First-principles data

CrCaBa2O6 (space group Cmc21) by r2SCAN+U => ΔHf -2.62 eV/atom
Os3Zr3SiP2 (space group P-62m), (10-11) surface plane by r²SCAN => surface energy 2.23 J/m^2
NiBe3Zn2 (space group R-3m), (10-11) surface by RPBE => chlorine adsorption energy calculated with the RPBE functional -1.64 eV, RPBE adsorption energy of OH -1.36 eV, ΔE_Cl* − ΔE_OH* from RPBE -0.29 eV
Cd3Sb2Br6 (space group R-3m) by vdW-DF3-opt2 => magnetic moment 0.00 Bohr magnetons per atom
Pd4Sb (space group P-1) by r²SCAN => shear modulus 31 GPa, Young modulus 86 GPa
clathrate-II Na2CsSi17 by r²SCAN => crystallographic density Dx 2.71 g cm⁻³, formation energy with respect to competing phases -19 meV atom⁻¹, crystal binding energy relative to isolated atoms 4.16 eV/atom, DOS at EF 0.26 per eV per atom
Sn2ZrO4 (space group P21/c) by the study of doping limits (r2SCAN+rVV10, against HSE06's band edges) => p-type dopability limit above the valence band edge 0.38 eV, n-type doping limit below the conduction band minimum -0.02 eV
CrW2O9 (space group P-1) by r2SCAN+rVV10 => shear modulus 32 GPa, Young modulus 77 GPa
ordered Hf0.5Ti0.5N (space group P63/mmc) by r²SCAN => crystallographic density Dx 10.03 g cm⁻³, crystal binding energy relative to isolated atoms 7.03 eV/atom, DOS at EF 0.264 per eV per atom
CaTi3O7 (space group P21/m) by r²SCAN => compression modulus 153 GPa
KAgZnSiO4 (space group Pc) by HSE06 => theoretical smallest direct band-gap energy Eg,dir 3.76 eV, theoretical fundamental gap including spin–orbit effects 3.25 eV, crystallographic density Dx 4.58 g cm⁻³, formation energy with respect to competing phases 31 meV atom⁻¹
Y7V8O24 (space group Cm) by r²SCAN => shear modulus 90 GPa, Young modulus 234 GPa
Nb6In5MgO24 (space group P-1) by r²SCAN => crystallographic density Dx 5.90 g cm⁻³, formation energy with respect to competing phases 36 meV atom⁻¹, crystal binding energy relative to isolated atoms 5.86 eV/atom
Sc6V24C25 (space group Cm) by r²SCAN => compression modulus 221 GPa
InNi2Nd2 (space group I41/amd), (110) surface plane, spin-restricted by r²SCAN => vacuum work function 3.39 eV
TaSc4C4 (space group C2/m) by r²SCAN => shear modulus 113 GPa, Young modulus 273 GPa
AlNaC (space group P4/nmm) by r²SCAN => compression modulus 81 GPa
TaZrO4 (space group P21/c) by r²SCAN => crystallographic density Dx 7.54 g cm⁻³, formation energy with respect to competing phases 116 meV atom⁻¹, crystal binding energy relative to isolated atoms 7.34 eV/atom, DOS at EF 0.49 per eV per atom
α-Mg2SiO4 by r2SCAN+rVV10 => volume per atom 10.2 Å³/atom [expt.: volume 10.37 Å³/atom (295 K, diffraction)]
SmBO3 (space group C2/c) by HSE06 (remark: 4f levels left out) => theoretical smallest direct band-gap energy Eg,dir 6.64 eV
B23C18N23 (space group P-6m2), (0001) surface by r²SCAN => vacuum work function 7.83 eV
FeSi-type MnSi by r²SCAN => ΔHf -0.33 eV/atom [expt.: formation enthalpy -14.48 kcal/mol (298 K)]
GaZn2PN4 (space group Pc) by derived from a search for surface states (r2SCAN) => surface-to-bulk band gap ratio (semilocal DFT) 77 %
Cd2Os2Zr3 (space group I4/mmm) by PBEsol => crystallographic density Dx 11.08 g cm⁻³, formation energy with respect to competing phases 25 meV atom⁻¹, DOS at EF 0.58 per eV per atom